According to PET-OMat-S (machine-learned potential), eta-trimanganese dinitride in I4/mmm (+3% (001) biaxial strain) has a highest zone-centre vibration of the computed cell of 553.4 cm⁻¹, an energy relative to the unstrained cell of 15.42 meV/atom and a mean in-plane stress, positive in tension of 7.447 GPa.

At the PBEsol level, LiScSe<sub>2</sub> in P-3m1 shows a computed smallest direct gap of 1.790 eV.

According to revPBE0, MgAl2Se4 in P-42m has a computed band gap of 3.85 eV.

According to r2SCAN, InAl<sub>2</sub> in I4/mmm (remark: doubtful) has a mean Fermi velocity of 12.13 10⁵ m/s.

At the HISS+SOC level, Sc<sub>2</sub>InN<sub>3</sub> in Cmcm shows a computed smallest direct gap of 2.668 eV.

According to PBEsol, D019 Fe<sub>3</sub>Ga (-1.6% (10-10) biaxial strain) has a density of states within about 0.2 eV of the Fermi level of 0.784 states/eV per atom, a spin polarisation near the Fermi level of 21.29 %, a largest spin moment on one atom of 2.107 μB, an energy relative to the unstrained cell of 5.324 meV/atom and a mean in-plane stress, positive in tension of -4.915 GPa. Experimentally, unstrained Fe3Ga (Fm-3m) has an ordered moment of 1.7 μB (for Fe).

According to HSE06, ZrTa<sub>2</sub>C in P6<sub>3</sub>/mmc has a lowest optical phonon at the zone centre (negative if imaginary) of -100.9 cm⁻¹.

According to r2SCAN, CaPdAuZn in R3m (on the lattice of CaPdCuZn) has a density of states within about 0.2 eV of the Fermi level of 0.335 states/eV per atom, a mean Fermi velocity of 7.852 10⁵ m/s, a Drude plasma energy (mean over directions) of 5.777 eV, a Drude plasma energy (in the basal plane) of 6.339 eV, a Drude plasma energy (along c) of 4.445 eV and a resistivity times mean free path, ρλ (mean over directions) of 13.45 10⁻¹⁶ Ω m².

According to HSE06, Sr2Ca2Mg2Sb2AsP in Cm has a highest zone-centre vibration of the computed cell of 294.5 cm⁻¹ and an energy of mixing from Sr2Ca2Mg2AsP3 and Sr2Ca2Mg2Sb3As in the Cm structure of 21.45 meV/atom.

At the PBEsol level, VFeF<sub>6</sub> in R-3 shows a bulk modulus of 14 GPa.

According to HSE06, Ta<sub>3</sub>AuZn<sub>2</sub> in P4/mmm (keeping the Ta<sub>3</sub>CuZn<sub>2</sub> lattice) (remark: without LO-TO splitting) has a highest zone-center phonon frequency of 256 cm-1.

At the LDA level, Ge<sub>2</sub>MnSe<sub>4</sub> in R-3m (at a pressure of 3 GPa) shows a density of states within about 0.2 eV of the Fermi level of 0.487 states/eV per atom, a spin polarisation near the Fermi level of -17.12 % and a largest spin moment on one atom of 2.808 μB.